Benchmark for HgI2 (Cmc21)

Band gap: lab: 2.39 eV (β) | calculated: M11-L 3.18 eV; rVV10 1.42 eV; HSE06@PBE 2.83 eV; DD-PBE0 3.86 eV; HSE06+D3 2.61 eV; rev-vdW-DF2 1.68 eV; r2SCAN+D3(BJ) 2.20 eV; GW (G₀W₀@PBE) 3.23 eV; DFT (LDA) 1.79 eV; r2SCAN+D4 2.28 eV; hybrid DFT (HSE06) 2.71 eV; vdW-DF3-opt2 1.58 eV; r2SCAN+rVV10 2.18 eV
Volume: lab: 40.75 Å³/atom (diffraction) | calculated: MACE-MPA-0+D3(BJ) (machine-learned potential) 38.82 Å³/atom; rev-vdW-DF2 39.46 Å³/atom; HSE06+D3 37.4 Å³/atom; r2SCAN+D3(BJ) 40.29 Å³/atom; PET-OMat-S+D3(BJ) (machine-learned potential) 38.94 Å³/atom; r2SCAN+rVV10 39.24 Å³/atom; vdW-DF3-opt2 38.6 Å³/atom; r2SCAN+D4 40.98 Å³/atom; rVV10 39.31 Å³/atom
Density: lab: 6.094 g/cm³ (β (yellow, orthorhombic)) | calculated: vdW-DF3-opt2 6.52 g/cm³; rev-vdW-DF2 6.37 g/cm³; r2SCAN+D3(BJ) 6.235 g/cm³; HSE06+D3 6.72 g/cm³; r2SCAN+D4 6.14 g/cm³; r2SCAN+rVV10 6.41 g/cm³
Formation energy: lab: -102.9 kJ/mol, or -0.3555 eV/atom (formation enthalpy, yellow, 298 K); -24.6 kcal/mol, or -0.356 eV/atom (formation enthalpy, yellow, 298 K); -24.55 kcal/mol, or -0.3549 eV/atom (formation enthalpy, yellow, 298 K) | calculated: rev-vdW-DF2 -0.244 eV/atom; r2SCAN+rVV10 -0.332 eV/atom; HSE06+D3 -0.343 eV/atom; vdW-DF3-opt2 -0.239 eV/atom; r2SCAN+D4 -0.348 eV/atom